First-principles data

We ran BEEF-vdW on BiLiMnO (space group Pmma) and found that its largest spin moment on one atom is 3.213 μB. When Br<sub>5</sub>CaTi (space group C2/c) is calculated with r2SCAN meta-GGA, the largest spin moment on one atom is 0.915 μB. We ran DFT (PBEsol) on AgTi (space group Pm-3m) (in the unit cell of TiRu) and found that its largest spin moment on one atom is 0.524 μB. We ran HSE06 hybrid DFT on γ-MnS (space group P63mc) (at 4.5 GPa) (remark: not the ground state) and found that its largest spin moment on one atom is 4.477 μB. Experiment gives MnS (wurtzite, P63mc) at ambient pressure an ordered moment of 5 μB (for Mn). We ran HSE06 hybrid DFT on KSe<sub>2</sub>Ti (space group C2/c) and found that its largest spin moment on one atom is 0.898 μB. We ran HSE06 hybrid DFT on GaInMo<sub>2</sub>O<sub>8</sub> (space group Imm2) (pressurized to 5 GPa) and found that its largest spin moment on one atom is 1.050 μB. We ran HISS on orthorhombic V2TiReS8 (space group Pmm2, No. 25) and found that its largest spin moment on one atom is 1.112 μB. When As<sub>3</sub>La<sub>2</sub>NiRh<sub>4</sub> (space group P-4m2) is calculated with DFT-LDA (remark: doubtful), the largest spin moment on one atom is 0.012 μB. We ran r2SCAN0 on LiRuO3 (space group P21/c) (remark: doubtful) and found that its largest spin moment on one atom is 0.622 μB. When Nb<sub>2</sub>O<sub>8</sub>VW (space group Cmmm) is calculated with DFT (PBEsol) (remark: not the ground state; doubtful: two programs disagree under PBEsol), the largest spin moment on one atom is 1.329 μB. We ran r2SCAN meta-GGA on CuFeBr2I2 (space group P1) (+2% biaxial strain in the (010) plane) and found that its largest spin moment on one atom is 3.732 μB, its energy relative to the unstrained cell is 1.725 meV/atom and its mean in-plane stress, positive in tension is 0.395 GPa. When As<sub>3</sub>Gd<sub>2</sub>Hg<sub>2</sub>Pt<sub>4</sub> (space group I4<sub>1</sub>/amd) is calculated with PBE+U, the largest spin moment on one atom is 6.900 μB. We ran r2SCAN meta-GGA on CsO<sub>2</sub>Tm (space group R-3m) (in the unit cell of RbTmO<sub>2</sub>) and found that its largest spin moment on one atom is 1.893 μB. We ran HSE06 hybrid DFT on NpSi<sub>2</sub> (neptunium disilicide) (space group C2/c) (+4.5% isotropic strain within the (001) plane) (remark: doubtful: the result may have an error that comes from the set-up or the analysis) and found that its largest spin moment on one atom is 3.662 μB. We ran HSE03 on a sheet of CuCl2 (+1.2% uniaxial strain in its plane, at right angles to a shortest lattice vector) and found that its largest spin moment on one atom is 0.618 μB. When C<sub>16</sub>Co<sub>2</sub>F<sub>24</sub>Se<sub>8</sub> (space group P-1) (in the unit cell of C<sub>16</sub>Co<sub>2</sub>F<sub>24</sub>S<sub>8</sub>) is calculated with rVV10, the largest spin moment on one atom is 0.678 μB. We ran PBE+U on Cs2CuVO4 (space group Cmc21) and found that its largest spin moment on one atom is 0.000 μB. When MnPd<sub>5</sub> (space group Amm2) (+0.75% uniaxial deformation along [100]) is calculated with r2SCAN meta-GGA (remark: doubtful: the result may have an error that comes from the set-up or the analysis), the largest spin moment on one atom is 4.315 μB. We ran HSE06 hybrid DFT on Eu2O2Se (space group P-3m1) and found that its largest spin moment on one atom is 5.914 μB. We ran DFT (PBEsol) on La<sub>2</sub>NiO<sub>12</sub>Sr<sub>2</sub>W<sub>2</sub> (space group R-3m) (pressurized to 20 GPa) and found that its largest spin moment on one atom is 1.474 μB. In the lab, La2NiO12Sr2W2 (R-3) at ambient pressure shows an ordered moment of 1.84 μB (for Ni, 1.7 K, neutron powder diffraction). We ran LDA+U on MnSb<sub>4</sub>Se<sub>7</sub> (space group C2/m) (ferromagnetic alignment) and found that its largest spin moment on one atom is 4.444 μB. We ran HSE06 hybrid DFT on CrCs<sub>2</sub>H<sub>6</sub>Li (space group P-3m1) (in the unit cell of Rb<sub>2</sub>LiCrH<sub>6</sub>) and found that its largest spin moment on one atom is 2.984 μB. We ran r2SCAN meta-GGA on double perovskite IrLa<sub>2</sub>O<sub>6</sub>Zn and found that its largest spin moment on one atom is 0.641 μB. In experiments on it, the ordered moment is 0.87 μB (monoclinic double perovskite, for Ir, 1.8 K, neutron powder diffraction). When CsCrTe2 (space group R3m) (+1% biaxial strain in the (0001) plane) is calculated with WC, the largest spin moment on one atom is 2.895 μB, the magnetocrystalline anisotropy (positive for an easy axis) is 0.038 meV/atom, the magnetocrystalline anisotropy per volume (positive for an easy axis) is 0.194 MJ/m³, the orbital moment of the most magnetic element is 0.034 μB, the energy relative to the unstrained cell is 1.144 meV/atom and the mean in-plane stress, positive in tension is 0.693 GPa.